P2S3 (R-3m) by r2SCAN+D3(BJ) => calculated min. direct gap 0.499 eV
zinc tungstate (I4_1/a) by LDA => calculated min. direct gap 2.317 eV
MgCdPb2N4 (I-4) by HSEsol+SOC => calculated min. direct gap 0.169 eV
KSrP (F-43m) by LDA => calculated min. direct gap 1.413 eV
NaAlAsH (P6_3mc), pressurized to 9 GPa by HSE => calculated min. direct gap 3.668 eV
K2S (Fm-3m) by DD-RSH-CAM => calculated min. direct gap 4.758 eV
hafnium disulfide (R-3m) by DD-r2SCANH => calculated min. direct gap 3.110 eV
K2GeSeTe (P2_1/m) by GGA-PBEsol => calculated min. direct gap 1.246 eV
Pb3CaTe4 (Cmmm) by evGW0@r2SCAN => calculated min. direct gap 1.318 eV
B3 beryllium telluride, +1% isotropic strain within the (111) plane by HSE => calculated min. direct gap 4.367 eV; vs experiment: unstrained BeTe (zinc blende, F-43m): smallest direct gap 4.1 eV (300 K, optical reflection)
In3BP4 (R3m) by HISS => calculated min. direct gap 0.759 eV
Mg2InSbO6 (R3) by HSE => calculated min. direct gap 4.176 eV
copper germanium sulfide (Cmc2_1) by HSE => calculated min. direct gap 1.501 eV, orientationally averaged effective hole mass (harmonic average) 0.685 m_0; vs experiment: Cu2GeS3 (Cc): band gap 1.65 eV (powder, 295 K, quantum-efficiency edge)
RaSr2Se3 (P-3m1), +1% isotropic strain within the (11-20) plane by HSE => calculated min. direct gap 3.416 eV
Rb3Al2GaBi3H3 (R3) by DSH => calculated min. direct gap 1.100 eV
Mg7S3SeTe3 (R3m) by r2SCAN0+SOC => calculated min. direct gap 2.862 eV
spinel cadmium aluminate (Fd-3m), sheared by +1.5% between the [110] and [001] axes by DD-PBE0 => calculated min. direct gap 5.566 eV
K2FBr (R-3m) by GW (G0W0 from r2SCAN) => calculated min. direct gap 7.123 eV
orthorhombic cadmium stannate, +1.2% isotropic strain within the (100) plane by HSE => calculated min. direct gap 2.048 eV, strain energy 2.679 meV per atom, direction-averaged in-plane stress σ_ip (positive for tension) 2.776 GPa
Mg2InAl3O8 (R-3m) by B3PW91 => calculated min. direct gap 5.724 eV
wurtzite MgSe (P63mc), -4.5% biaxial strain in the (10-10) plane, other dimensions held by LMBJ => calculated min. direct gap 4.333 eV; vs experiment: unstrained MgSe (zincblende, F-43m): band gap 4.0 eV
Sb2S2Se (R-3m), at 3 GPa by mBJ => calculated min. direct gap 0.683 eV; vs experiment: Sb2S2Se (alloy, Pnma): band gap 1.42 eV (film, optical transmission)
RbLiZnS2 (I-4m2) by TASK => calculated min. direct gap 4.352 eV
MgCd4S5 (R3m), -1.2% isotropic strain within the (11-20) plane by mBJ => calculated min. direct gap 2.777 eV